D024 TiPd3: theory against experiment

Lattice constant c
- calculated, r²SCAN+rVV10: 8.96 Å
- calculated, DFT-PBEsol: 8.929 Å
- calculated, BLYP: 9.224 Å
- calculated, r²SCANh: 8.962 Å
- calculated, PBE0: 8.97 Å
- calculated, r²SCAN+D4: 8.973 Å
- calculated, DFT (LDA): 8.849 Å
- calculated, DFT-r2SCAN: 8.991 Å
- calculated, vdW-DF2: 9.321 Å
- calculated, HSEsol: 8.888 Å
- calculated, DFT-PBE: 9.065 Å
- calculated, revPBE: 9.119 Å
- calculated, OFR2: 8.944 Å
- calculated, DFT-HSE06: 8.971 Å
- expt.: 8.96 Å (D0_24)

Formation energy
- calculated, HSEsol: -0.765 eV/atom
- calculated, r²SCAN+D3: -0.672 eV/atom
- calculated, HSE06+D3: -0.775 eV/atom
- calculated, DFT-HSE06: -0.73 eV/atom
- calculated, BEEF-vdW, with its ensemble's spread: -0.6 eV/atom
- calculated, DFT-PBEsol: -0.684 eV/atom
- calculated, PBE0: -0.756 eV/atom
- calculated, r²SCAN+D4: -0.658 eV/atom
- calculated, rev-vdW-DF2: -0.667 eV/atom
- calculated, RPBE: -0.629 eV/atom
- calculated, DFT (LDA): -0.702 eV/atom
- calculated, DFT-PBE: -0.65 eV/atom
- calculated, r²SCANh: -0.705 eV/atom
- calculated, SevenNet-l3i5 (machine-learned potential): -0.66 eV/atom
- expt.: -260 kJ/mol, or -0.6737 eV/atom (formation enthalpy, powder, direct synthesis calorimetry)
- expt.: -260 kJ/mol, or -0.674 eV per atom (formation enthalpy)

Lattice constant a
- calculated, rev-vdW-DF2: 5.512 Å
- calculated, DFT (LDA): 5.421 Å
- calculated, r²SCAN-L: 5.541 Å
- calculated, OFR2: 5.478 Å
- calculated, DFT-HSE06: 5.496 Å
- calculated, SCAN: 5.485 Å
- calculated, DFT-PBEsol: 5.47 Å
- calculated, vdW-DF2: 5.711 Å
- calculated, BEEF-vdW: 5.586 Å
- calculated, BLYP: 5.645 Å
- calculated, MS2: 5.483 Å
- calculated, DFT-r2SCAN: 5.506 Å
- calculated, DFT-PBE: 5.55 Å
- calculated, PBE0: 5.497 Å
- expt.: 5.489 Å
- expt.: 5.48 Å (hexagonal)